According to r2SCAN, titania-II (+0.5% strain applied along the [001] axis) has a lowest optical phonon at the zone centre (negative if imaginary) of 146.1 cm⁻¹.
Experimentally, W (Im-3m) has a volume of 15.85 Å³/atom (diffraction). At the EAM (force field) level, W (Im-3m) shows a volume of 15.8 Å³ per atom.
At the PBEsol level, Ta2TiVC4 (C2/m) (-1.2% uniaxial strain along [010]) shows a longest distance from Ta to its first shell of neighbours of 2.206 Å and a mean transverse strain of 0.288 %.
At the PBEsol level, NbFeCoSi (F-43m) (-1.5% uniaxial strain along [110]) shows a magnetic moment of 0.49 μB per atom.
According to PBEsol, a sheet of Al5Ga3Te4Se4 (-1.6% biaxial strain in its plane) has an energy relative to the unstrained cell of 4.867 meV/atom and a mean in-plane stress, positive in tension of -1.412 N/m.
According to PBE+D3(BJ), CaMgCl4 (C2/m) (+1% strain applied along the [010] axis) has a longest distance from Cl to its first shell of neighbours of 2.734 Å and a mean transverse strain of -0.282 %.
According to HSE03, fluorite PrO2 (Fm-3m) (at 4 GPa) has a magnetic moment of 0.33 μB per atom.
According to PBEsol, CuCd4P3 (P-6m2) (at 1 GPa) has a lattice constant a of 4.579 Å, a lattice constant c of 8.547 Å, a density of 6.484 g/cm³ and a mean distance to the nearest neighbour of 2.590 Å.
At the rev-vdW-DF2 level, TaSnPtS6 (P3m1) (at 3 GPa) shows a density of states within about 0.2 eV of the Fermi level of 0.231 states/eV per atom.
At the PBE+D3(BJ) level, GaAlN2 (P3m1) shows an energy relative to the Pmn21 structure of 3.89 meV/atom.
When unstrained ZnO (P63mc) is measured, the volume is 11.90 Å³/atom (298 K, diffraction). At the WC level, ZnO (F-43m) (-4.5% biaxial strain in the (110) plane) shows a volume of 11.2 Å³ per atom.
At the rVV10 level, AlB2N2P (Cm) (remark: without LO-TO splitting) shows a highest zone-center phonon of 1156 cm⁻¹.
At the PBEsol level, Pb3ZrTi2O9 (Pm) (+0.8% strain applied along the [001] axis) shows an energy relative to the unstrained cell of 0.363 meV/atom and a uniaxial stress, positive in tension of 1.147 GPa.
At the LDA level, TaWCrC (P-3m1) (+1.2% uniaxial strain along [0001]) shows a lattice constant a of 2.966 Å, a lattice constant c of 13.28 Å, a density of 14.08 g/cm³, a mean distance to the nearest neighbour of 2.256 Å, a shortest distance from Cr to its first shell of neighbours of 2.613 Å and a longest distance from Cr to its first shell of neighbours of 2.966 Å.
At the rev-vdW-DF2 level, CsSr4 (R-3m) shows a formation energy of 0.06 eV per atom.
According to PET-OMat-S+D3(BJ) (machine-learned potential), Hf3ZrO8 (Pmm2) ((010)-plane biaxial strain: +1.5%) has a volume of 11.3 Å³ per atom.
At the PBE level, A15 V3Sn ((001) plane strained biaxially by +1.5%, remaining dimensions unchanged) shows a mean distance to the nearest neighbour of 2.553 Å, a shortest distance from V to its first shell of neighbours of 2.468 Å and a longest distance from V to its first shell of neighbours of 3.088 Å.
According to SCAN, InAl3O6 (R3) has a formation energy of -2.97 eV per atom.
At the PBEsol level, MgHgSeTe (R3m) shows a formation energy of -0.60 eV per atom.
According to HSE06@PBE, SnF2 (tin(II) fluoride) (Fm-3m) has a theoretical band gap of 4.26 eV.
At the revPBE level, AgLi3H8N4 (I-4) ((001)-plane biaxial strain: -1.5%) shows an electron effective mass of 0.54 electron masses.
According to PBE+D3(BJ), YMoSe3 (P3m1) ((0001)-plane biaxial strain: +1.2%) has a theoretical band gap of 0.00 eV.
According to PBEsol, Mg5Cd2O7 (C2/m) ((001)-plane biaxial strain: -1%) has a volume of 10.4 Å³ per atom.
According to r2SCAN, NbWMoSi6 (Imm2) (at 2 GPa) has a density of states within about 0.2 eV of the Fermi level of 0.233 states/eV per atom.